Simulation summary

zinc blende GaP [F$\bar{4}$3m, cubic], bismuth atom occupying a phosphorus lattice site, 12.5% Bi doping | HISS+SOC | theoretical widest DOS gap near the Fermi level E$_F$ 1.104 eV | theoretical gap between the highest occupied and lowest unoccupied levels 1.104 eV [experimental value: GaP (F-43m): band gap = 2.3 eV (p-type)]
Ga$_2$Al$_3$BAs$_6$ [Cm, monoclinic], cadmium atom occupying an aluminum lattice site (site 3 of 3), 1-in-18 replacement | HSE | theoretical widest DOS gap near the Fermi level E$_F$ 1.101 eV | theoretical gap between the highest occupied and lowest unoccupied levels 0.000 eV
KLiZnO2 [C2/m] | HSE | theoretical widest DOS gap near the Fermi level E$_F$ 3.960 eV | theoretical gap between the highest occupied and lowest unoccupied levels 3.960 eV
Ba$_2$Mg$_2$Sb$_2$O [P6$_3$/mmc, hexagonal], neutral vacant magnesium site, supercell size: 42 atoms | DD-RSH-CAM (remark: doubtful: the moment doesn't fit the electron count, so bands are partly filled on this k-mesh) | theoretical widest DOS gap near the Fermi level E$_F$ 0.790 eV | theoretical gap between the highest occupied and lowest unoccupied levels 0.000 eV | total spin magnetic moment of the cell 1 μB | largest atomic spin magnetic moment 0.099 μB
GdNbO$_4$ [C2/c, monoclinic] | DD-RSH-CAM | theoretical widest DOS gap near the Fermi level E$_F$ 6.155 eV | theoretical gap between the highest occupied and lowest unoccupied levels 6.155 eV | largest atomic spin magnetic moment 6.988 μB [experimental value: optical gap = 4.93 eV (from a fit that allows for excitons, at an unstated temperature, by diffuse reflectance, on a powder)]
GaAl2Sb3 [P2], neutral Ga vacancy, 24-atom cell | DFT-LDA | theoretical widest DOS gap near the Fermi level E$_F$ 0.454 eV | theoretical gap between the highest occupied and lowest unoccupied levels 0.000 eV
InGa2AlSe4 [P3m1], Pb substituting for Al (next to 1 In and 3 Se), 1 in 6 | DD-r²SCANH (remark: doubtful) | theoretical widest DOS gap near the Fermi level E$_F$ 0.628 eV
In$_6$As$_5$Sb [C2, monoclinic], neutral vacant arsenic site (site 3 of 5), supercell size: 36 atoms | r²SCAN | theoretical widest DOS gap near the Fermi level E$_F$ 0.269 eV | theoretical gap between the highest occupied and lowest unoccupied levels 0.000 eV
Mg$_2$VO$_3$ [Immm, orthorhombic] | r²SCANh | theoretical widest DOS gap near the Fermi level E$_F$ 3.188 eV | theoretical gap between the highest occupied and lowest unoccupied levels 3.188 eV | largest atomic spin magnetic moment 2.331 μB
MgCd$_5$S$_4$Te$_2$ [Cm, monoclinic], copper atom occupying a cadmium lattice site (site 3 of 5), 1-in-15 replacement | r²SCAN | theoretical widest DOS gap near the Fermi level E$_F$ 1.055 eV | theoretical gap between the highest occupied and lowest unoccupied levels 0.000 eV
NaZnP [P6$_3$/mmc, hexagonal], neutral interstitial krypton atom, supercell size: 24 atoms | TASK | theoretical widest DOS gap near the Fermi level E$_F$ 1.954 eV | theoretical gap between the highest occupied and lowest unoccupied levels 1.954 eV
HgGaAlTe$_4$ [I$\bar{4}$, tetragonal] | TASK | theoretical widest DOS gap near the Fermi level E$_F$ 1.923 eV | theoretical gap between the highest occupied and lowest unoccupied levels 1.923 eV
chalcopyrite CuAlS$_2$ [I$\bar{4}$2d, tetragonal], germanium atom occupying a copper lattice site, 1-in-10 replacement | r²SCAN+D3(BJ)-ATM | theoretical widest DOS gap near the Fermi level E$_F$ 1.432 eV | theoretical gap between the highest occupied and lowest unoccupied levels 0.132 eV [experimental value: undoped CuAlS2 (I-42d): band gap = 3.5 eV (optical absorption and thermoreflectance)]
Ga3Al3P4As2 [Cm], neutral P vacancy (site 2 of 4), 36-atom cell | DD-r²SCANH | theoretical widest DOS gap near the Fermi level E$_F$ 0.971 eV | theoretical gap between the highest occupied and lowest unoccupied levels 0.000 eV
GaAl5N6 [P3m1] | HSE | theoretical widest DOS gap near the Fermi level E$_F$ 4.854 eV | theoretical gap between the highest occupied and lowest unoccupied levels 4.854 eV
RbK2LaI6 [R3], neutral I vacancy (site 2 of 2), 30-atom cell | HISS | theoretical widest DOS gap near the Fermi level E$_F$ 3.760 eV | theoretical gap between the highest occupied and lowest unoccupied levels 0.975 eV | total spin magnetic moment of the cell 1 μB | largest atomic spin magnetic moment 0.258 μB